DFT results

With LDA, we obtain for CaMgP2Se6 (R3) a computed electronic band gap of 2.06 eV.

Calculations on a 2D sheet of PtSe2 (R-3m) (3-layer) with HSE06 yield a computed electronic band gap of 0.89 eV. As measured, PtSe2 (1T bilayer, P-3m1) has a band gap of 0.62 eV (few layers, film, 2 layers, scanning tunneling spectroscopy).

With HSE06, we obtain for AgAuCu2In8 (I4/mmm) a computed electronic band gap of 0.00 eV.

Calculations on Rb2MoWCl12 (R-3m) with PBEsol yield a computed electronic band gap of 0.00 eV.

Calculations on a slab cut parallel to the (010) plane of Sc2NiAs (thickness ≈ 9 Å, indices referred to the ordered cell, Pd substituted for the outermost Ni) with HSE06 yield a computed electronic band gap of 0.00 eV.

With HSE06, we obtain for a (110)-oriented surface of HfIr2Zn (Fm-3m) (4.4 Å thick layer) a computed electronic band gap of 0.00 eV.

With r2SCAN, we obtain for CaPbOPo (P4/nmm) a computed electronic band gap of 1.50 eV.

Calculations on BeMg2TeSeS (Cm) with N12-SX yield a computed electronic band gap of 3.02 eV.